Relaxed structures from a DFT study of Rh on Sb's site in Sb2Se3 (Pnma)

They can include metastable forms and reference structures, such as a clean host or a free molecule. Learned potentials proposed many of the starting structures, and made any amorphous part.

A periodic cell (1 Rh, 23 Sb and 36 Se atoms, charge -3, net moment 1 μB), relaxed in HSE06 with forces of up to 0.13 eV/Å left:
60
Lattice="0 0 -11.609 0 -11.9659 0 -12.0115 0 0" pbc="T T T"
Sb -4.534 -9.199 -11.293
Sb -4.327 -0.971 -11.242
Sb -4.253 -5.032 -11.039
Se -10.23 -0.83 -11.025
Se -10.485 -8.914 -10.927
Se -10.399 -4.963 -10.94
Se -6.557 -5.041 -9.983
Se -6.639 -8.985 -9.889
Se -6.52 -1.028 -9.858
Sb -11.666 -6.915 -9.659
Sb -11.458 -2.87 -9.697
Sb -11.661 -10.867 -9.576
Se -3.362 -7.045 -9.46
Se -3.417 -11.022 -9.447
Se -3.362 -3.069 -9.373
Se -9.542 -10.879 -8.005
Se -9.555 -6.907 -8.017
Se -9.442 -2.898 -7.991
Sb -5.496 -7.076 -7.943
Sb -5.514 -10.999 -7.832
Sb -5.451 -3.091 -7.768
Se -0.639 -8.892 -7.254
Se -0.618 -4.864 -7.269
Se -0.623 -0.911 -7.262
Se -4.339 -9.01 -6.459
Se -4.37 -5.037 -6.355
Se -4.383 -1.018 -6.414
Sb -10.28 -8.856 -6.195
Sb -10.275 -4.902 -6.228
Sb -10.267 -0.879 -6.223
Sb -1.739 -10.861 -5.385
Sb -1.751 -6.879 -5.422
Sb -1.745 -2.891 -5.375
Se -7.466 -7.149 -5.291
Se -7.564 -11.074 -5.223
Se -7.501 -3.104 -5.191
Se -11.377 -10.876 -4.323
Se -11.387 -6.891 -4.338
Se -11.384 -2.903 -4.315
Sb -6.437 -5.133 -3.846
Sb -6.482 -1.094 -3.763
Sb -6.564 -9.093 -3.745
Se -2.47 -8.865 -3.58
Se -2.444 -4.893 -3.564
Se -2.467 -0.909 -3.562
Se -8.617 -5.192 -2.401
Se -8.726 -1.103 -2.398
Se -8.664 -9.072 -2.229
Sb -0.34 -8.862 -2.006
Sb -0.302 -4.863 -2.038
Sb -0.31 -0.876 -2.036
Se -5.407 -3.04 -1.566
Se -5.461 -7.098 -1.526
Se -5.831 -11.195 -1.147
Se -1.488 -10.86 -0.669
Sb -7.881 -7.102 -0.666
Se -1.467 -6.848 -0.664
Se -1.399 -2.861 -0.635
Sb -7.774 -2.861 -0.546
Rh -7.884 -0.352 -0.191

A periodic cell (1 Rh, 23 Sb and 36 Se atoms, charge -4), relaxed in HSE06 with forces of up to 0.12 eV/Å left:
60
Lattice="0 0 -11.609 0 -11.9659 0 -12.0115 0 0" pbc="T T T"
Sb -4.24 -8.969 -11.559
Sb -4.395 -0.812 -11.295
Rh -6.472 -10.034 -11.13
Sb -4.413 -4.931 -11.087
Se -10.546 -9.065 -10.904
Se -10.511 -5.06 -10.918
Se -10.544 -1.112 -10.913
Se -6.688 -0.577 -10.218
Se -6.688 -5.04 -10.011
Sb -11.771 -11.081 -9.628
Sb -11.736 -7.047 -9.638
Sb -11.745 -3.094 -9.634
Se -3.372 -10.852 -9.522
Se -3.597 -7.082 -9.532
Se -3.504 -2.915 -9.487
Se -7.102 -9.115 -8.978
Se -9.655 -11.099 -8.018
Se -9.636 -6.998 -8.011
Se -9.622 -3.055 -8.03
Sb -5.651 -7.003 -7.874
Sb -5.472 -10.884 -7.841
Sb -5.48 -2.965 -7.671
Se -0.675 -9.026 -7.268
Se -0.701 -5.022 -7.254
Se -0.72 -1.05 -7.238
Se -4.413 -8.9 -6.382
Se -4.341 -4.898 -6.399
Sb -10.306 -9.058 -6.264
Se -4.286 -1.145 -6.255
Sb -10.346 -5.034 -6.208
Sb -10.354 -1.116 -6.22
Sb -1.779 -6.98 -5.352
Sb -1.879 -2.974 -5.383
Se -7.586 -11.011 -5.284
Sb -1.784 -10.977 -5.344
Se -7.587 -6.967 -5.257
Se -7.558 -2.978 -5.298
Se -11.408 -11.005 -4.326
Se -11.404 -7.033 -4.339
Se -11.456 -3.057 -4.31
Sb -6.568 -9.028 -3.777
Sb -6.574 -4.981 -3.817
Sb -6.594 -0.981 -3.752
Se -2.456 -8.989 -3.547
Se -2.5 -5.029 -3.535
Se -2.463 -1.009 -3.53
Se -8.718 -9.039 -2.349
Se -8.701 -0.993 -2.25
Se -8.638 -4.966 -2.238
Sb -0.291 -8.97 -2.004
Sb -0.324 -4.968 -2.046
Sb -0.269 -1.041 -2.04
Se -5.395 -6.998 -1.686
Se -5.418 -10.929 -1.628
Se -5.482 -2.956 -1.521
Se -1.427 -10.994 -0.696
Se -1.459 -6.967 -0.674
Sb -7.915 -2.952 -0.677
Se -1.502 -2.999 -0.689
Sb -7.492 -7.843 -0.363

A periodic cell (1 Rh, 23 Sb and 36 Se atoms, charge +2), relaxed in DD-RSH-CAM:
60
Lattice="0 0 -11.609 0 -11.9659 0 -12.0115 0 0" pbc="T T T"
Sb -4.236 -9.228 -11.379
Sb -4.202 -1.156 -11.42
Sb -4.305 -5.176 -11.132
Se -10.547 -8.775 -10.951
Se -10.584 -4.942 -10.911
Se -9.587 -0.279 -10.878
Se -6.647 -9.374 -10.321
Se -6.551 -1.002 -10.326
Se -6.64 -5.132 -9.997
Sb -11.843 -6.883 -9.683
Sb -11.642 -10.729 -9.605
Se -3.451 -11.133 -9.471
Se -3.583 -7.169 -9.397
Se -3.515 -3.094 -9.412
Sb -11.667 -3.078 -9.336
Se -9.495 -10.943 -8.091
Se -9.591 -6.869 -8.111
Sb -5.604 -11.032 -7.998
Se -9.431 -2.843 -8.042
Sb -5.657 -3.249 -7.926
Sb -5.646 -7.148 -7.773
Se -0.572 -4.735 -7.451
Se -0.669 -8.931 -7.424
Se -0.684 -0.879 -7.256
Se -4.485 -1.128 -6.507
Se -4.531 -9.137 -6.437
Se -4.613 -5.136 -6.412
Sb -10.319 -8.761 -6.309
Sb -10.201 -4.902 -6.332
Sb -10.309 -0.847 -6.207
Sb -1.718 -10.798 -5.476
Sb -1.752 -2.804 -5.357
Sb -1.863 -6.878 -5.231
Se -7.641 -11.273 -4.958
Se -7.677 -7.26 -4.994
Se -7.649 -3.113 -5.048
Se -11.37 -6.863 -4.541
Se -11.394 -10.827 -4.346
Se -11.397 -2.897 -4.312
Sb -6.022 -1.217 -4.302
Sb -6.44 -9.236 -3.659
Sb -6.533 -5.19 -3.712
Se -2.497 -8.839 -3.557
Se -2.527 -0.858 -3.625
Se -2.488 -4.903 -3.538
Sb -0.34 -0.882 -2.212
Se -8.63 -5.159 -2.123
Sb -0.336 -8.821 -1.926
Sb -0.317 -4.854 -1.933
Se -8.404 -9.458 -1.849
Se -5.419 -7.13 -1.47
Se -5.492 -3.132 -1.477
Se -8.885 -0.848 -1.483
Se -5.383 -11.131 -1.441
Se -1.463 -10.84 -0.711
Se -1.414 -2.841 -0.689
Se -1.571 -6.831 -0.607
Sb -7.777 -7.253 -0.394
Sb -7.772 -3.184 -0.27
Rh -7.483 -11.18 -0.231

A periodic cell (1 Rh, 23 Sb and 36 Se atoms, charge +1, net moment 1 μB), relaxed in DD-RSH-CAM:
60
Lattice="0 0 -11.609 0 -11.9659 0 -12.0115 0 0" pbc="T T T"
Sb -4.216 -8.967 -11.312
Sb -4.223 -0.943 -11.325
Sb -4.313 -4.957 -11.145
Se -10.45 -9.031 -10.976
Se -10.486 -5.047 -10.98
Se -10.478 -1.069 -10.963
Se -6.708 -9.163 -10.447
Se -6.691 -0.735 -10.422
Se -6.677 -4.991 -10.089
Sb -11.612 -11.015 -9.609
Sb -11.626 -7.035 -9.633
Sb -11.646 -3.046 -9.617
Se -3.532 -10.935 -9.45
Se -3.604 -7.028 -9.395
Se -3.636 -2.93 -9.394
Se -9.513 -10.998 -7.998
Se -9.515 -7.01 -8.018
Se -9.522 -3.025 -8.02
Sb -5.622 -10.931 -7.812
Sb -5.698 -6.964 -7.775
Sb -5.726 -2.963 -7.755
Se -0.636 -8.994 -7.272
Se -0.65 -5.005 -7.277
Se -0.638 -1.007 -7.278
Se -4.477 -8.938 -6.466
Se -4.573 -4.954 -6.471
Se -4.479 -0.959 -6.5
Sb -10.287 -8.997 -6.224
Sb -10.295 -5.021 -6.244
Sb -10.288 -1.045 -6.225
Sb -1.719 -10.969 -5.362
Sb -1.739 -6.984 -5.358
Sb -1.732 -2.993 -5.357
Se -7.543 -10.965 -5.104
Se -7.592 -7.025 -5.057
Se -7.593 -2.928 -5.081
Se -11.377 -10.988 -4.303
Se -11.395 -6.988 -4.311
Se -11.384 -3.022 -4.318
Sb -6.324 -8.991 -3.788
Sb -6.439 -4.982 -3.768
Sb -6.346 -0.971 -3.792
Se -2.497 -8.977 -3.563
Se -2.519 -4.987 -3.574
Se -2.501 -0.999 -3.565
Se -8.57 -4.94 -2.228
Se -8.32 -9.221 -2.008
Sb -0.357 -8.959 -2.002
Sb -0.394 -4.972 -1.977
Sb -0.365 -0.994 -1.99
Se -8.323 -0.725 -1.986
Se -5.337 -10.952 -1.497
Se -5.356 -6.936 -1.549
Se -5.361 -2.995 -1.506
Se -1.507 -10.95 -0.632
Se -1.528 -6.97 -0.615
Se -1.542 -2.967 -0.61
Rh -7.445 -10.943 -0.433
Sb -7.694 -7.012 -0.45
Sb -7.712 -2.908 -0.426

A periodic cell (1 Rh, 23 Sb and 36 Se atoms), relaxed in DD-RSH-CAM with forces of up to 0.15 eV/Å left:
60
Lattice="0 0 -11.609 0 -11.9659 0 -12.0115 0 0" pbc="T T T"
Sb -4.209 -8.999 -11.346
Sb -4.209 -0.952 -11.318
Sb -4.314 -4.965 -11.169
Se -10.463 -9.005 -10.96
Se -10.5 -5.024 -10.964
Se -10.487 -1.051 -10.951
Se -6.671 -9.195 -10.431
Se -6.666 -0.758 -10.419
Se -6.647 -5.001 -10.077
Sb -11.628 -11 -9.603
Sb -11.652 -7.017 -9.628
Sb -11.672 -3.031 -9.616
Se -3.506 -10.952 -9.463
Se -3.572 -7.055 -9.428
Se -3.601 -2.921 -9.405
Se -9.516 -10.981 -8.005
Se -9.527 -6.987 -8.026
Se -9.538 -3.011 -8.029
Sb -5.586 -10.943 -7.796
Sb -5.65 -6.972 -7.822
Sb -5.685 -2.977 -7.781
Se -0.635 -8.975 -7.271
Se -0.65 -4.985 -7.27
Se -0.636 -0.986 -7.276
Se -4.454 -8.943 -6.456
Se -4.57 -4.97 -6.469
Se -4.465 -0.979 -6.47
Sb -10.278 -8.98 -6.228
Sb -10.292 -5.002 -6.24
Sb -10.28 -1.028 -6.226
Sb -1.721 -10.944 -5.367
Sb -1.744 -6.963 -5.361
Sb -1.743 -2.968 -5.358
Se -7.508 -10.995 -5.153
Se -7.6 -7.065 -5.081
Se -7.6 -2.933 -5.102
Se -11.372 -10.97 -4.309
Se -11.395 -6.967 -4.317
Se -11.389 -3.002 -4.322
Sb -6.357 -9.02 -3.784
Sb -6.362 -0.998 -3.784
Sb -6.514 -5.005 -3.74
Se -2.477 -8.96 -3.559
Se -2.514 -4.969 -3.572
Se -2.478 -0.976 -3.562
Se -8.606 -4.971 -2.202
Se -8.337 -9.254 -2.005
Sb -0.332 -8.931 -2.005
Sb -0.378 -4.951 -1.986
Sb -0.339 -0.967 -1.989
Se -8.336 -0.739 -1.984
Se -5.347 -10.974 -1.495
Se -5.413 -6.947 -1.506
Se -5.41 -3.017 -1.484
Se -1.479 -10.923 -0.643
Se -1.52 -6.95 -0.636
Se -1.53 -2.944 -0.633
Rh -7.449 -10.967 -0.42
Sb -7.759 -7.084 -0.405
Sb -7.762 -2.912 -0.398

A periodic cell (1 Rh, 23 Sb and 36 Se atoms, charge -1, net moment 1 μB), relaxed in DD-RSH-CAM:
60
Lattice="0 0 -11.609 0 -11.9659 0 -12.0115 0 0" pbc="T T T"
Sb -4.255 -9.037 -11.433
Sb -4.251 -0.89 -11.406
Sb -4.288 -4.952 -11.105
Se -10.45 -8.999 -10.936
Se -10.495 -5.039 -10.944
Se -10.472 -1.085 -10.93
Se -6.675 -9.178 -10.436
Se -6.671 -0.753 -10.433
Se -6.636 -4.986 -10.049
Sb -11.616 -11.014 -9.608
Sb -11.67 -7.029 -9.622
Sb -11.688 -3.043 -9.62
Se -3.49 -10.943 -9.504
Se -3.519 -7.017 -9.426
Se -3.552 -2.919 -9.405
Se -9.493 -10.993 -8.013
Se -9.53 -7.002 -8.029
Se -9.544 -3.025 -8.03
Sb -5.6 -6.953 -7.852
Sb -5.552 -10.931 -7.824
Sb -5.636 -2.961 -7.804
Se -0.628 -8.992 -7.261
Se -0.634 -4.997 -7.256
Se -0.629 -0.997 -7.268
Se -4.433 -8.95 -6.459
Se -4.443 -0.951 -6.464
Se -4.561 -4.949 -6.447
Sb -10.262 -8.996 -6.233
Sb -10.269 -5.021 -6.231
Sb -10.263 -1.04 -6.236
Sb -1.72 -10.96 -5.35
Sb -1.728 -6.98 -5.357
Sb -1.722 -2.979 -5.363
Se -7.521 -10.983 -5.15
Se -7.594 -7.057 -5.112
Se -7.596 -2.925 -5.12
Se -11.366 -10.979 -4.298
Se -11.372 -6.987 -4.323
Se -11.366 -3.012 -4.327
Sb -6.542 -4.999 -3.751
Sb -6.408 -9.014 -3.732
Sb -6.418 -0.982 -3.732
Se -2.451 -8.964 -3.551
Se -2.488 -4.979 -3.567
Se -2.453 -0.998 -3.551
Se -8.625 -4.959 -2.201
Se -8.408 -9.217 -2.012
Sb -0.302 -8.936 -2.001
Sb -0.349 -4.963 -1.985
Sb -0.303 -0.985 -2.001
Se -8.415 -0.748 -1.997
Se -5.106 -10.953 -1.635
Se -5.417 -6.94 -1.523
Se -5.41 -3.01 -1.509
Se -1.411 -10.939 -0.624
Se -1.509 -6.952 -0.643
Se -1.513 -2.961 -0.643
Rh -7.455 -10.959 -0.459
Sb -7.757 -7.096 -0.413
Sb -7.753 -2.866 -0.409

A periodic cell (1 Rh, 23 Sb and 36 Se atoms, charge -2), relaxed in DD-RSH-CAM:
60
Lattice="0 0 -11.609 0 -11.9659 0 -12.0115 0 0" pbc="T T T"
Se -9.807 -9.749 -11.465
Sb -4.248 -8.771 -11.361
Sb -4.321 -0.678 -11.4
Sb -4.383 -4.683 -11.186
Se -10.48 -1.395 -10.975
Se -10.575 -5.392 -10.83
Se -6.702 -8.944 -10.473
Se -6.804 -0.464 -10.506
Se -6.717 -4.776 -10.072
Sb -11.523 -10.617 -9.795
Sb -11.702 -3.285 -9.72
Se -3.538 -10.752 -9.501
Se -3.578 -6.812 -9.469
Sb -11.92 -7.399 -9.421
Se -3.678 -2.677 -9.428
Se -9.685 -7.2 -7.982
Se -9.599 -3.155 -7.977
Se -9.544 -11.007 -7.929
Sb -5.675 -6.744 -7.891
Sb -5.605 -10.723 -7.798
Sb -5.724 -2.755 -7.78
Se -0.748 -1.105 -7.158
Se -0.748 -5.105 -7.114
Se -0.709 -9.097 -7.009
Se -4.417 -8.724 -6.533
Se -4.586 -4.744 -6.506
Se -4.464 -0.757 -6.477
Sb -10.359 -1.161 -6.258
Sb -10.363 -5.126 -6.184
Sb -10.276 -9.132 -6.128
Sb -1.737 -3.128 -5.263
Sb -1.747 -11.194 -5.178
Se -7.415 -10.753 -5.164
Sb -1.759 -7.133 -5.198
Se -7.534 -6.858 -5.159
Se -7.606 -2.712 -5.093
Se -11.379 -11.135 -4.151
Se -11.37 -3.121 -4.232
Se -11.411 -7.049 -4.14
Sb -6.215 -8.77 -3.857
Sb -6.543 -4.786 -3.733
Sb -6.351 -0.787 -3.732
Se -2.472 -9.107 -3.412
Se -2.519 -5.063 -3.404
Se -2.468 -1.141 -3.371
Se -8.281 -8.921 -2.217
Se -8.674 -4.788 -2.245
Se -8.426 -0.476 -2.067
Sb -0.222 -9.114 -2.011
Sb -0.341 -5.108 -1.88
Sb -0.252 -1.132 -1.799
Se -5.312 -10.756 -1.582
Se -5.39 -6.691 -1.538
Se -5.426 -2.791 -1.546
Rh -7.54 -10.649 -0.555
Se -1.43 -7.141 -0.559
Se -1.407 -10.989 -0.525
Sb -7.776 -6.832 -0.489
Se -1.544 -3.101 -0.506
Sb -7.846 -2.577 -0.423

A periodic cell (1 Rh, 23 Sb and 36 Se atoms, charge -3, net moment 1 μB), relaxed in DD-RSH-CAM:
60
Lattice="0 0 -11.609 0 -11.9659 0 -12.0115 0 0" pbc="T T T"
Sb -4.522 -9.198 -11.321
Sb -4.321 -0.977 -11.261
Sb -4.213 -5.034 -11.012
Se -10.282 -0.833 -11.004
Se -10.489 -8.909 -10.924
Se -10.384 -4.957 -10.941
Se -6.537 -5.04 -9.968
Se -6.626 -8.967 -9.889
Se -6.514 -1.036 -9.858
Sb -11.494 -2.891 -9.675
Sb -11.645 -10.888 -9.577
Sb -11.667 -6.9 -9.643
Se -3.406 -11.02 -9.463
Se -3.323 -7.022 -9.429
Se -3.342 -3.063 -9.362
Se -9.525 -10.881 -7.997
Sb -5.494 -7.072 -7.954
Se -9.548 -6.9 -8.005
Se -9.449 -2.909 -7.992
Sb -5.511 -10.991 -7.853
Sb -5.461 -3.077 -7.776
Se -0.636 -8.897 -7.265
Se -0.619 -4.88 -7.253
Se -0.625 -0.919 -7.265
Se -4.338 -9.018 -6.447
Se -4.384 -1.007 -6.406
Se -4.38 -5.024 -6.333
Sb -10.271 -8.864 -6.19
Sb -10.269 -4.899 -6.199
Sb -10.266 -0.88 -6.209
Sb -1.76 -10.871 -5.396
Sb -1.771 -6.879 -5.425
Sb -1.764 -2.906 -5.389
Se -7.473 -7.151 -5.305
Se -7.571 -11.071 -5.243
Se -7.501 -3.097 -5.201
Se -11.38 -10.887 -4.329
Se -11.396 -6.901 -4.334
Se -11.389 -2.906 -4.315
Sb -6.424 -5.134 -3.853
Sb -6.558 -9.094 -3.752
Sb -6.487 -1.092 -3.775
Se -2.477 -8.883 -3.581
Se -2.454 -4.896 -3.566
Se -2.478 -0.913 -3.568
Se -8.623 -5.181 -2.407
Se -8.735 -1.08 -2.396
Se -8.665 -9.087 -2.23
Sb -0.337 -8.868 -2.01
Sb -0.293 -4.87 -2.042
Sb -0.315 -0.879 -2.042
Se -5.416 -3.031 -1.576
Se -5.451 -7.096 -1.548
Se -5.806 -11.168 -1.148
Se -1.492 -10.869 -0.657
Sb -7.88 -7.103 -0.682
Se -1.469 -6.854 -0.664
Se -1.402 -2.876 -0.634
Sb -7.782 -2.84 -0.546
Rh -7.901 -0.332 -0.175

A periodic cell (1 Rh, 23 Sb and 36 Se atoms, charge -4), relaxed in DD-RSH-CAM with forces of up to 0.10 eV/Å left:
60
Lattice="0 0 -11.609 0 -11.9659 0 -12.0115 0 0" pbc="T T T"
Sb -4.238 -8.973 -11.556
Sb -4.385 -0.818 -11.293
Rh -6.476 -10.03 -11.135
Sb -4.408 -4.932 -11.088
Se -10.541 -9.064 -10.914
Se -10.507 -5.061 -10.927
Se -10.539 -1.117 -10.921
Se -6.683 -0.583 -10.207
Se -6.693 -5.038 -10.006
Sb -11.778 -11.082 -9.633
Sb -11.747 -7.047 -9.643
Sb -11.757 -3.096 -9.639
Se -3.37 -10.848 -9.522
Se -3.587 -7.083 -9.527
Se -3.497 -2.913 -9.479
Se -7.108 -9.116 -8.985
Se -9.648 -11.1 -8.024
Se -9.63 -6.997 -8.019
Se -9.616 -3.056 -8.039
Sb -5.656 -7.001 -7.869
Sb -5.48 -10.892 -7.834
Sb -5.499 -2.965 -7.672
Se -0.681 -9.026 -7.274
Se -0.706 -5.022 -7.26
Se -0.726 -1.049 -7.244
Se -4.414 -8.901 -6.371
Se -4.348 -4.899 -6.393
Sb -10.302 -9.057 -6.266
Sb -10.341 -5.034 -6.211
Sb -10.35 -1.115 -6.224
Se -4.297 -1.143 -6.246
Sb -1.887 -2.976 -5.38
Se -7.587 -11.009 -5.289
Sb -1.79 -10.979 -5.342
Se -7.587 -6.968 -5.266
Sb -1.784 -6.981 -5.35
Se -7.561 -2.975 -5.306
Se -11.4 -11.006 -4.321
Se -11.398 -7.034 -4.334
Se -11.452 -3.058 -4.305
Sb -6.555 -9.027 -3.779
Sb -6.566 -4.98 -3.816
Sb -6.589 -0.982 -3.75
Se -2.459 -8.989 -3.54
Se -2.506 -5.029 -3.525
Se -2.468 -1.009 -3.521
Se -8.718 -9.041 -2.354
Se -8.707 -0.984 -2.25
Se -8.642 -4.973 -2.24
Sb -0.277 -8.969 -2.002
Sb -0.313 -4.967 -2.043
Sb -0.257 -1.041 -2.036
Se -5.392 -6.993 -1.694
Se -5.419 -10.926 -1.628
Se -5.477 -2.955 -1.527
Se -1.427 -10.993 -0.691
Se -1.46 -6.965 -0.668
Sb -7.918 -2.95 -0.671
Se -1.504 -2.998 -0.681
Sb -7.499 -7.835 -0.365

A periodic cell (24 Sb and 36 Se atoms), relaxed in HSE06:
60
Lattice="0 0 -11.609 0 -11.9659 0 -12.0115 0 0" pbc="T T T"
Sb -4.275 -8.917 -11.155
Sb -4.27 -4.931 -11.159
Sb -4.274 -0.942 -11.157
Se -10.488 -9.066 -10.944
Se -10.478 -5.083 -10.93
Se -10.479 -1.093 -10.931
Se -6.627 -8.952 -10.098
Se -6.619 -4.96 -10.101
Se -6.625 -0.971 -10.099
Sb -11.642 -11.069 -9.592
Sb -11.636 -7.079 -9.582
Sb -11.623 -3.094 -9.575
Se -3.482 -10.939 -9.362
Se -3.487 -6.947 -9.368
Se -3.477 -2.959 -9.366
Se -9.535 -11.046 -7.992
Se -9.53 -7.059 -7.989
Se -9.515 -3.069 -7.99
Sb -5.598 -10.921 -7.782
Sb -5.6 -6.935 -7.769
Sb -5.594 -2.941 -7.781
Se -0.632 -9.037 -7.244
Se -0.632 -5.045 -7.25
Se -0.638 -1.055 -7.243
Se -4.471 -8.926 -6.418
Se -4.468 -4.934 -6.418
Se -4.47 -0.946 -6.417
Sb -10.288 -9.084 -6.199
Sb -10.294 -5.095 -6.201
Sb -10.29 -1.098 -6.203
Sb -1.732 -11.042 -5.372
Sb -1.738 -7.054 -5.338
Sb -1.734 -3.061 -5.341
Se -7.554 -10.974 -5.135
Se -7.55 -6.992 -5.141
Se -7.549 -3.005 -5.139
Se -11.395 -11.036 -4.31
Se -11.391 -7.043 -4.3
Se -11.392 -3.053 -4.295
Sb -6.427 -8.982 -3.769
Sb -6.42 -4.993 -3.792
Sb -6.426 -1.001 -3.777
Se -2.506 -9.024 -3.558
Se -2.498 -5.033 -3.555
Se -2.5 -1.047 -3.56
Se -8.54 -8.954 -2.182
Se -8.528 -4.97 -2.188
Se -8.535 -0.984 -2.186
Sb -0.396 -8.998 -1.977
Sb -0.389 -5.01 -1.975
Sb -0.39 -1.023 -1.979
Se -5.39 -10.945 -1.46
Se -5.383 -6.958 -1.453
Se -5.383 -2.963 -1.463
Se -1.537 -10.992 -0.62
Se -1.535 -7.002 -0.621
Se -1.529 -3.012 -0.62
Sb -7.736 -10.942 -0.391
Sb -7.73 -6.946 -0.398
Sb -7.731 -2.969 -0.404

A periodic cell (24 Sb and 36 Se atoms), relaxed in DD-RSH-CAM:
60
Lattice="0 0 -11.609 0 -11.9659 0 -12.0115 0 0" pbc="T T T"
Sb -4.265 -9.022 -11.213
Sb -4.228 -5.022 -11.159
Sb -4.244 -1.022 -11.208
Se -10.458 -9.018 -10.961
Se -10.452 -5.028 -10.965
Se -10.458 -1.042 -10.961
Se -6.613 -1.08 -10.159
Se -6.605 -9.043 -10.115
Se -6.595 -5.055 -10.118
Sb -11.621 -11.008 -9.606
Sb -11.627 -7.018 -9.631
Sb -11.619 -3.028 -9.62
Se -3.46 -11.045 -9.407
Se -3.457 -7.042 -9.394
Se -3.457 -3.052 -9.39
Se -9.499 -10.978 -8.019
Se -9.507 -6.983 -8.02
Se -9.499 -2.999 -8.024
Sb -5.581 -11.009 -7.802
Sb -5.586 -7.015 -7.83
Sb -5.585 -3.037 -7.8
Se -0.62 -8.973 -7.28
Se -0.622 -4.973 -7.271
Se -0.619 -0.992 -7.279
Se -4.444 -9.023 -6.456
Se -4.457 -5.026 -6.441
Se -4.446 -1.041 -6.432
Sb -10.267 -8.953 -6.227
Sb -10.266 -4.973 -6.235
Sb -10.267 -0.981 -6.233
Sb -1.72 -10.936 -5.377
Sb -1.72 -6.94 -5.38
Sb -1.72 -2.959 -5.372
Se -7.522 -11.084 -5.182
Se -7.519 -7.095 -5.191
Se -7.518 -3.098 -5.175
Se -11.371 -10.972 -4.322
Se -11.37 -6.982 -4.326
Se -11.374 -2.989 -4.313
Sb -6.391 -9.063 -3.819
Sb -6.384 -5.095 -3.803
Sb -6.374 -1.101 -3.827
Se -2.486 -8.958 -3.582
Se -2.483 -4.971 -3.576
Se -2.483 -0.979 -3.575
Se -8.523 -9.056 -2.235
Se -8.52 -5.071 -2.24
Se -8.505 -1.063 -2.226
Sb -0.366 -8.943 -2.001
Sb -0.35 -4.952 -2.006
Sb -0.354 -0.96 -2.009
Se -5.359 -11.03 -1.484
Se -5.368 -7.064 -1.507
Se -5.361 -3.08 -1.514
Se -1.51 -10.937 -0.635
Se -1.506 -6.946 -0.638
Se -1.497 -2.962 -0.639
Sb -7.728 -7.054 -0.463
Sb -7.723 -11.05 -0.423
Sb -7.705 -3.053 -0.431

A periodic cell (1 Rh, 23 Sb and 36 Se atoms, charge +1, net moment 1 μB), relaxed in HSE06:
60
Lattice="0 0 -11.609 0 -11.9659 0 -12.0115 0 0" pbc="T T T"
Sb -4.233 -9.016 -11.34
Sb -4.214 -0.978 -11.307
Sb -4.305 -5.004 -11.137
Se -10.465 -8.998 -10.958
Se -10.485 -5.011 -10.966
Se -10.459 -1.025 -10.958
Se -6.712 -9.223 -10.453
Se -6.707 -0.798 -10.448
Se -6.677 -4.993 -10.11
Sb -11.599 -10.984 -9.595
Sb -11.623 -6.995 -9.619
Sb -11.617 -2.999 -9.617
Se -3.539 -10.979 -9.458
Se -3.625 -7.051 -9.408
Se -3.601 -2.959 -9.392
Se -9.508 -10.964 -7.992
Se -9.531 -6.973 -8.001
Se -9.523 -2.985 -8.003
Sb -5.619 -10.978 -7.816
Sb -5.696 -6.991 -7.779
Sb -5.692 -2.986 -7.787
Se -0.636 -8.956 -7.271
Se -0.642 -4.965 -7.275
Se -0.638 -0.977 -7.266
Se -4.488 -8.977 -6.492
Se -4.575 -4.977 -6.478
Se -4.479 -0.985 -6.488
Sb -10.298 -8.96 -6.22
Sb -10.302 -4.973 -6.233
Sb -10.298 -0.989 -6.22
Sb -1.712 -10.945 -5.373
Sb -1.734 -6.949 -5.366
Sb -1.729 -2.965 -5.365
Se -7.538 -11.003 -5.094
Se -7.589 -2.962 -5.064
Se -7.596 -7.069 -5.044
Se -11.387 -10.954 -4.301
Se -11.402 -6.962 -4.321
Se -11.398 -2.979 -4.314
Sb -6.338 -9.031 -3.773
Sb -6.442 -5.008 -3.766
Sb -6.337 -1.015 -3.785
Se -2.492 -8.945 -3.581
Se -2.518 -4.954 -3.582
Se -2.49 -0.967 -3.576
Se -8.558 -4.997 -2.211
Se -8.331 -9.262 -2.001
Sb -0.386 -8.921 -1.995
Sb -0.412 -4.944 -1.984
Sb -0.378 -0.958 -1.997
Se -8.325 -0.773 -1.994
Se -5.331 -10.994 -1.483
Se -5.365 -6.971 -1.502
Se -5.337 -3.033 -1.536
Se -1.509 -10.913 -0.634
Se -1.542 -6.926 -0.619
Se -1.532 -2.93 -0.623
Sb -7.666 -2.969 -0.455
Rh -7.453 -11.007 -0.439
Sb -7.715 -7.075 -0.44

A periodic cell (1 Rh, 23 Sb and 36 Se atoms, charge +1, net moment 1 μB), relaxed in DD-RSH-CAM:
60
Lattice="0 0 -11.609 0 -11.9659 0 -12.0115 0 0" pbc="T T T"
Sb -4.233 -9.012 -11.324
Sb -4.216 -0.986 -11.31
Sb -4.317 -5.008 -11.136
Se -10.458 -8.998 -10.972
Se -10.483 -5.021 -10.979
Se -10.455 -1.032 -10.968
Se -6.713 -9.218 -10.437
Se -6.695 -0.788 -10.437
Se -6.674 -5.001 -10.076
Sb -11.607 -10.982 -9.608
Sb -11.634 -6.995 -9.624
Sb -11.625 -3.003 -9.624
Se -3.523 -10.986 -9.456
Se -3.608 -7.056 -9.404
Se -3.598 -2.968 -9.388
Se -9.518 -10.963 -7.992
Se -9.52 -6.973 -8.015
Se -9.514 -2.99 -8.013
Sb -5.613 -10.971 -7.813
Sb -5.696 -6.994 -7.772
Sb -5.703 -2.991 -7.778
Se -0.636 -8.962 -7.276
Se -0.646 -4.962 -7.276
Se -0.635 -0.969 -7.271
Se -4.471 -8.972 -6.481
Se -4.572 -4.977 -6.471
Se -4.468 -0.989 -6.486
Sb -10.29 -8.949 -6.219
Sb -10.294 -4.978 -6.237
Sb -10.287 -1 -6.22
Sb -1.721 -10.944 -5.368
Sb -1.737 -6.957 -5.364
Sb -1.733 -2.959 -5.361
Se -7.536 -11.001 -5.117
Se -7.594 -7.071 -5.069
Se -7.596 -2.964 -5.071
Se -11.381 -10.955 -4.306
Se -11.396 -6.957 -4.317
Se -11.39 -2.991 -4.312
Sb -6.337 -9.03 -3.785
Sb -6.454 -5.011 -3.762
Sb -6.348 -1.009 -3.787
Se -2.5 -8.945 -3.571
Se -2.514 -4.953 -3.58
Se -2.498 -0.966 -3.565
Se -8.58 -5.008 -2.224
Se -8.336 -9.251 -2.007
Sb -0.37 -8.921 -1.997
Sb -0.396 -4.945 -1.979
Sb -0.363 -0.959 -1.996
Se -8.333 -0.763 -1.995
Se -5.337 -10.99 -1.491
Se -5.362 -6.976 -1.511
Se -5.363 -3.036 -1.536
Se -1.508 -10.908 -0.631
Se -1.539 -6.925 -0.612
Se -1.53 -2.927 -0.615
Rh -7.452 -10.992 -0.441
Sb -7.72 -7.068 -0.438
Sb -7.703 -2.955 -0.435
